Simulation summary

With PET-OMAD-S (machine-learned potential), we obtain for Sc5Ga2N7 in C2/m, No. 12 a lowest optical phonon at the zone centre (negative if imaginary) of 112.3 cm⁻¹.
With DFT (PBE), we obtain for GeSc2Te4 in I-4m2, No. 119 a lowest optical phonon at the zone centre (negative if imaginary) of -38.12 cm⁻¹.
With DFT (PBEsol), we obtain for an ultrathin sheet of Hf3S5Se a lowest optical phonon at the zone centre (negative if imaginary) of 51.63 cm⁻¹.
With DFT (PBE), we obtain for ZnCd3Te4 in P-43m a lowest optical phonon at the zone centre (negative if imaginary) of -76.27 cm⁻¹.
Calculations on SnPb6SeTe6 in R3m, No. 160 with PET-OMAD-S (machine-learned potential) yield a lowest optical phonon at the zone centre (negative if imaginary) of 24.10 cm⁻¹.
With SevenNet-l3i5 (machine-learned potential), we obtain for TiWN2 in Pmm2, No. 25 a lowest optical phonon at the zone centre (negative if imaginary) of 112.2 cm⁻¹.
Calculations on t-Te (+0.75% biaxial strain in the (10-10) plane) with DFT (PBE) yield a lowest optical phonon at the zone centre (negative if imaginary) of 79.93 cm⁻¹.
With PET-MAD-S 1.6 (machine-learned potential), we obtain for Li2MgZrO4 in I-4m2, No. 119 (-0.8% uniaxial strain along [001]) a lowest optical phonon at the zone centre (negative if imaginary) of -84.47 cm⁻¹.
Calculations on CuMn2O3 in I4/mmm, No. 139 with SevenNet-0 (machine-learned potential) yield a lowest optical phonon at the zone centre (negative if imaginary) of 86.49 cm⁻¹.
Calculations on InGaAlAs3 in P3m1, No. 156 with r2SCAN+D3(BJ) yield a lowest optical phonon at the zone centre (negative if imaginary) of 46.99 cm⁻¹.
Calculations on ordered WS0.5Se0.5Te in P3m1, No. 156 (-3% biaxial strain in the (0001) plane) with rev-vdW-DF2 yield a lowest optical phonon at the zone centre (negative if imaginary) of 23.41 cm⁻¹.
With r2SCAN meta-GGA, we obtain for wurtzite GaP in P6_3mc, No. 186 (-1.5% biaxial strain in the (0001) plane) a lowest optical phonon at the zone centre (negative if imaginary) of 81.43 cm⁻¹, a mean electronic relative permittivity of 9.123, a long-wavelength refractive index (mean over directions) of 3.021 and a birefringence (extraordinary less ordinary index) of 0.106. Experimentally, unstrained GaP (F-43m) has an electronic permittivity of 9.11 (300 K) and a refractive index of 3.31 (visible).
Calculations on Sc3CoBC3 in Cm, No. 8 with PET-OMat-S (machine-learned potential) yield a lowest optical phonon at the zone centre (negative if imaginary) of 199.2 cm⁻¹.
Calculations on wurtzite CdS in P6_3mc, No. 186 (-1% biaxial strain in the (10-10) plane) with vdW-DF-cx yield a lowest optical phonon at the zone centre (negative if imaginary) of 32.58 cm⁻¹.
Calculations on AlZrCN in P4/mmm, No. 123 (+1.5% biaxial strain in the (001) plane) with DFT (PBE) yield a lowest optical phonon at the zone centre (negative if imaginary) of -78.95 cm⁻¹.
With DFT (PBE), we obtain for AlGaO3 in R3c, No. 161 a lowest optical phonon at the zone centre (negative if imaginary) of 180.9 cm⁻¹.
Calculations on ScLuAl2O6 in P-3m1, No. 164 with DFT (PBE) yield a lowest optical phonon at the zone centre (negative if imaginary) of 102.7 cm⁻¹, a mean electronic relative permittivity of 3.978, a long-wavelength refractive index (mean over directions) of 1.995 and a birefringence (extraordinary less ordinary index) of -0.066.
Calculations on ZrNbNi2Si4 in Pmmm, No. 47 with PET-OMat-S (machine-learned potential) yield a lowest optical phonon at the zone centre (negative if imaginary) of -169.4 cm⁻¹.
Calculations on PtCuAl in F-43m with PET-OMat-S (machine-learned potential) yield a lowest optical phonon at the zone centre (negative if imaginary) of 157.3 cm⁻¹.
With rev-vdW-DF2, we obtain for a sheet of SnSSe a lowest optical phonon at the zone centre (negative if imaginary) of 127.1 cm⁻¹.
Calculations on CuFeSn2O6 in R3, No. 146 with DFT (PBE) yield a lowest optical phonon at the zone centre (negative if imaginary) of 68.49 cm⁻¹.
With DFT (PBE), we obtain for vacancy-ordered double perovskite Cs2SnCl6 in Fm-3m a lowest optical phonon at the zone centre (negative if imaginary) of 37.09 cm⁻¹, a mean electronic relative permittivity of 2.696, a long-wavelength refractive index (mean over directions) of 1.642 and a birefringence (extraordinary less ordinary index) of 0.000. When it is measured, the refractive index is 1.672 (powder, at 589 nm, grain immersion in white light).
With DFT (PBEsol), we obtain for In2AlP2As in Imm2 (-3% uniaxial strain along [010]) a lowest optical phonon at the zone centre (negative if imaginary) of 65.58 cm⁻¹.
Calculations on Al2NP in P3m1, No. 156 (+2% biaxial strain in the (0001) plane, other dimensions held) with PET-MAD-S 1.6 (machine-learned potential) yield a lowest optical phonon at the zone centre (negative if imaginary) of 170.4 cm⁻¹.